Calculated properties

crystal	space group	system	method	remark	computed bandgap [eV]	observed
S	P3121	-	HSE06	-	3.52	S (orthorhombic, Fddd): band gap = 2.6 eV
Ta2O5	Cmmm	+1.5% biaxial strain in the (001) plane	r²SCAN0	-	4.62	unstrained Ta2O5 (phase not stated): band gap = 3.9 eV
Sn3GeSi2N8	Imm2	+1.12% shear strain between [001] and [010]	PBEsol	-	0.85	-
cubic AlP	-	+1.5% uniaxial strain along [001]	PBEsol+D3	-	1.42	unstrained AlP (F-43m): band gap = 2.45 eV (300 K, indirect absorption edge)
CoNi3Si4	Pm	+1% biaxial strain in the (100) plane	LDA	-	0.00	-
ZrWO5	Pmm2	at 20 GPa	HSE06@PBE	-	2.22	-
InGaAl2P4	Pm	+6.75% shear strain between [001] and [100]	GW (G₀W₀@PBEsol)	-	1.94	-
SnSi3	P-4m2	-	PBEsol	doubtful: the gap is so narrow that the bands may be crossed or inverted	0.09	-
WO3	Im-3	-	WC	-	0.44	WO3 (phase not stated): band gap = 2.8 eV (indirect, approximate)
Fe2CoNi3B6	Amm2	-2.25% biaxial strain in the (010) plane, other dimensions held	PBEsol	-	0.00	-
ZrP2	P6/mmm	-	PBEsol	-	0.00	-
Se	P3121	-0.75% biaxial strain in the (0001) plane	HSE06	-	1.04	unstrained Se (P3121): band gap = 1.79 eV
ZrTi3Si4	Pm	-3% uniaxial strain along [010]	r2SCAN	-	0.00	-
InPO3	R3m	-	HSE06@PBE	-	1.96	-
SiGeO4	P21	-3% biaxial strain in the (001) plane	HSE06	-	6.24	-
Ti4Nb2C3N3	Pm	+1.6% biaxial strain in the (001) plane, other dimensions held	r2SCAN	-	0.00	-